Calculated properties

DFT-r2SCAN run on Fe12Rh16Ga3 [Fm-3m, #225], point defect H_{i} finished: binding energy of one added H atom = 0.09 eV, volume that one added H atom takes up = 1.3 Å³, change of the cell's net moment with one H atom added = -0.11 μB, net moment lost on adding one H atom = 0.11 μB
r2SCAN+U+rVV10 run on cupric selenate [P-1, #2] finished: calculated band gap = 2.41 eV
DFT-PBEsol run on SrZr4N5 [R-3m, #166] finished: bulk modulus = 219 GPa
r2SCAN+rVV10 run on Tl4Y7UCl28 [P1, #1] (remark: the magnetic order is undecided) finished: largest atomic moment = 2.68 μB, magnetisation = 0.03 T, lead of parallel spins over the best other order = 0.0 meV per magnetic atom
r2SCAN+U run on MnTi2O6 [Pbcn, #60] finished: shear modulus = 112 GPa, Young's modulus = 289 GPa
DFT-r2SCAN run on quartz-type boron orthophosphate finished: bulk modulus = 96 GPa; vs expt.: BPO4 (I-4): bulk modulus 56 GPa (powder, high-pressure X-ray diffraction)
r2SCAN+U run on LiY7Ni7SiF40 [P1, #1] finished: density = 3.88 g/cm³
r2SCAN+rVV10 run on Sr3In2O5Cl2 [P42/mnm, #136] finished: volume = 17.1 Å³/atom
DFT-r2SCAN run on Mn2Ir3Ga2 [Immm, #71] finished: largest atomic moment = 3.68 μB, magnetisation = 0.00 T, size of the spin polarisation at Fermi level = 0.00 %, lead of parallel spins over the best other order = -80 meV per magnetic atom
RPBE run on Re3Co [P63/mmc, #194], (10-10)-oriented surface finished: adsorption energy of N by RPBE = -0.87 eV
DFT-r2SCAN run on Nb2MoGe2 [P4/mbm, #127], (111)-oriented surface finished: surface energy = 1.69 J/m2
DFT-r2SCAN run on SrZn2F6 [P-31m, #162], (11-20)-oriented surface finished: surface energy = 0.63 J/m2